Simulation summary

Q: What does SevenNet-l3i5 (machine-learned potential) give for PbNbO₃ [Pm-3m, no. 221] (remark: without LO-TO splitting)?
A: The top zone-centre optical mode is 471 1/cm.

Q: What does revTPSS give for ordered Sn₀.₅Si₀.₅O₂ [Cmmm, no. 65] (remark: without LO-TO splitting)?
A: The top zone-centre optical mode is 836 1/cm.

Q: What does DFT (PBEsol) give for reidite (zirconium silicate) [I4₁/a, no. 88] (-2% biaxial strain parallel to (100)) (remark: without LO-TO splitting)?
A: The top zone-centre optical mode is 904 1/cm.
In the lab, unstrained ZrSiO4 (I41/a) shows a highest zone-centre phonon of 887 cm⁻¹ (298 K, Raman).

Task: estimate the MACE-MPA-0+D3(BJ) (machine-learned potential) result for hexagonal cadmium sulfide (applied [11-20]–[0001] shear of +4.5%) (remark: without LO-TO splitting).
Answer: top zone-centre optical mode 290 1/cm
Experimentally, CdS (F-43m) has a highest zone-centre phonon of 246 cm⁻¹ (film, 4.1 nm, 100 K, in situ resonant Raman).

Task: estimate the r2SCAN meta-GGA result for SnSiGe2 [I-42d] (remark: without LO-TO splitting).
Answer: top zone-centre optical mode 394 1/cm

Task: estimate the DFT (PBEsol) result for Ir₂TlPb₂ [P-3m1, no. 164] (remark: without LO-TO splitting).
Answer: top zone-centre optical mode 148 1/cm

Task: estimate the DFT (PBE) result for In6SbAs2P3 [P31m] (-2% biaxial strain in the (0001) plane) (remark: without LO-TO splitting).
Answer: top zone-centre optical mode 310 1/cm

Q: What does PET-MAD-S 1.6 (machine-learned potential) give for Ba₃Al₂In₂ [Immm, no. 71] (remark: without LO-TO splitting)?
A: The top zone-centre optical mode is 302 1/cm.

Task: estimate the DFT (PBE) result for KI (potassium iodide) [P6₃/mmc, no. 194] (remark: without LO-TO splitting).
Answer: top zone-centre optical mode 133 1/cm
Experimentally, KI (Fm-3m) has a highest zone-centre phonon of 101 cm⁻¹ (film, far-infrared transmission).

Task: estimate the r2SCAN meta-GGA result for rutile hafnium oxide (remark: without LO-TO splitting).
Answer: top zone-centre optical mode 813 1/cm
Experimentally, HfO2 (monoclinic, P21/c) has a highest zone-centre phonon of 774 cm⁻¹ (highest Raman-active mode, Raman spectroscopy).

Task: estimate the DFT-LDA result for rock-salt ZrC [Fm-3m] (remark: without LO-TO splitting).
Answer: top zone-centre optical mode 449 1/cm
Experimentally, it has a zone-centre TO phonon of 13 THz (zone-centre optical mode, TO and LO not distinguished).

Q: What does DFT-LDA give for PbBiO2Cl [Cmcm] (remark: without LO-TO splitting)?
A: The top zone-centre optical mode is 537 1/cm.

Task: estimate the DFT (PBEsol) result for MnFePdNi [Pmmm, no. 47] (remark: without LO-TO splitting).
Answer: top zone-centre optical mode 290 1/cm

Task: estimate the PBE+D3(BJ) result for GaAs (gallium arsenide) [R-3m, no. 166] (remark: without LO-TO splitting).
Answer: top zone-centre optical mode 278 1/cm
In the lab, GaAs (F-43m) shows a highest zone-centre phonon of 269.1 cm⁻¹ (polycrystal, 295 K, micro-Raman).

Task: estimate the PW91 result for CsCl-type RuTa (remark: without LO-TO splitting).
Answer: top zone-centre optical mode 131 1/cm

Task: estimate the PET-MAD-S 1.6+D3(BJ) (machine-learned potential) result for CuAlTe₂ (copper aluminum ditelluride) [P3m1, no. 156] (-0.5% biaxial strain parallel to (0001)) (remark: without LO-TO splitting).
Answer: top zone-centre optical mode 383 1/cm